compound	space group	system	theory	result	measured
Sc2InN3	No. 164	-	DFT (PBE)	lattice parameter a 3.251 Å; length of lattice vector c 7.861 Å; mass density 5.694 g cm⁻³; average nearest-neighbor distance 2.270 Å; mean nearest-neighbour (NN) distance of indium for a coordination number of 6 2.335 Å	-
HfPd2	No. 139	-	DFT (PBE)	lattice parameter a 3.430 Å; length of lattice vector c 8.760 Å; mass density 12.61 g cm⁻³; average nearest-neighbor distance 2.806 Å; shortest interatomic distance 2.806 Å	a = 3.4 Å (MoSi2 type)
LuAu2In	No. 225	Al replacing In, 25% Al	r2SCAN meta-GGA	lattice parameter a 6.826 Å; average distance from the dopant site to its 8 nearest neighbors 2.847 Å; relative change in volume per atom -1.933 %	-
MgPb2O3	No. 99	-	rev-vdW-DF2	lattice parameter a 4.008 Å	-
NbWCN	No. 156	Mo replacing W, 1 in 9	DFT (PBE)	lattice parameter a 2.963 Å; length of lattice vector c 5.568 Å; average distance from the dopant site to its 6 nearest neighbors 2.178 Å; relative change in volume per atom -0.065 %	-
ThCu2	No. 191	Co replacing Cu, 4.17% Co	r2SCAN meta-GGA	lattice parameter a 4.340 Å; length of lattice vector c 3.515 Å; average distance from the dopant site to its 3 nearest neighbors 2.546 Å; relative change in volume per atom -0.289 %	-
PbAl2O4	No. 40	-	DFT (PBEsol)	lattice parameter a 8.465 Å; b-axis length 9.209 Å; length of lattice vector c 5.093 Å	a = 8.458, b = 9.234, c = 5.07 Å (diffraction, on the paper's own axes)
YSc4N5	No. 12	-	r2SCAN meta-GGA	lattice parameter a 10.77 Å; b-axis length 3.246 Å; length of lattice vector c 7.967 Å	-
SnSi3H	-	ultrathin sheet	DFT (PBEsol)	lattice parameter a 6.932 Å; b-axis length 8.082 Å; distance between the outermost atomic planes 14.37 Å	-
Zn6S5Te	No. 8	-	DFT (PBE)	lattice parameter a 20.44 Å; b-axis length 3.940 Å; length of lattice vector c 6.817 Å	-
Cs2TiPCl	No. 187	-	r2SCAN meta-GGA	lattice parameter a 4.298 Å; length of lattice vector c 11.64 Å	-
CaS	No. 216	As replacing S, 1 in 16	DFT (PBE)	lattice parameter a 6.334 Å; average distance from the dopant site to its 4 nearest neighbors 2.904 Å; relative change in volume per atom 1.264 %	-
BN	No. 187	-	r2SCAN+rVV10	lattice parameter a 2.500 Å; length of lattice vector c 6.507 Å	a = 2.504, c = 6.661 Å (α, hexagonal)
NiCo2Si6	No. 164	-	r2SCAN meta-GGA	lattice parameter a 3.759 Å; length of lattice vector c 9.260 Å; mass density 5.057 g cm⁻³; average nearest-neighbor distance 2.284 Å; shortest interatomic distance 2.264 Å	-
B3 BeS	-	-	DFT (PBE)	lattice parameter a 4.876 Å; mass density 2.353 g cm⁻³; average nearest-neighbor distance 2.111 Å; mean nearest-neighbour (NN) distance of beryllium for a coordination number of 4 2.111 Å	a = 4.85 Å (zincblende, 298 K), density = 2.36 g/cm³ (cubic, 298 K)
WMoTe4	Pmmn	-	rev-vdW-DF2	lattice parameter a 3.550 Å; b-axis length 14.10 Å; length of lattice vector c 6.150 Å; mass density 8.526 g cm⁻³; average nearest-neighbor distance 2.740 Å; mean interlayer d-spacing 7.050 Å	-
InGaAlP3	No. 8	-	DFT (PBEsol)	lattice parameter a 13.11 Å; b-axis length 3.949 Å; length of lattice vector c 5.596 Å; mass density 3.860 g cm⁻³; average nearest-neighbor distance 2.385 Å; conventional unit-cell parameter β 115.2 deg	-
AlNb2	P63/mmc	-	DFT (PBEsol)	lattice parameter a 4.634 Å; length of lattice vector c 5.421 Å; mass density 7.011 g cm⁻³; average nearest-neighbor distance 2.687 Å; shortest interatomic distance 2.675 Å	AlNb2 (P42/mnm): density = 6.87 g/cm³
CoNi2Al3	P-3m1	-	DFT (PBEsol)	lattice parameter a 4.032 Å; length of lattice vector c 4.940 Å	-
FeGa2S4	-	ultrathin sheet	DFT (PBEsol)	lattice parameter a 3.602 Å; distance between the outermost atomic planes 9.106 Å	-
La2TiMoN4	No. 187	-	DFT (PBEsol)	lattice parameter a 3.152 Å; length of lattice vector c 11.69 Å	-
Ti2PtNiSi4	Pm	Bi substituting for Si (site 2 of 4), 12.5% Bi	DFT (PBE)	lattice parameter a 5.651 Å; b-axis length 3.652 Å; length of lattice vector c 6.169 Å; average distance from the dopant site to its 9 nearest neighbors 2.869 Å; relative change in volume per atom 6.988 %	-
cubic AlP	-	-	DFT (PBEsol)	lattice parameter a 5.471 Å; mass density 2.350 g cm⁻³; average nearest-neighbor distance 2.369 Å; mean nearest-neighbour (NN) distance of phosphorus for a coordination number of 4 2.369 Å	a = 5.464 Å, density = 2.4 g/cm³ (cubic, 300 K)
CdHgSSe	No. 156	Te replacing Se, 1 in 9	DFT (PBEsol)	lattice parameter a 4.245 Å; length of lattice vector c 6.961 Å; average distance from the dopant site to its 4 nearest neighbors 2.779 Å; relative change in volume per atom 1.133 %	-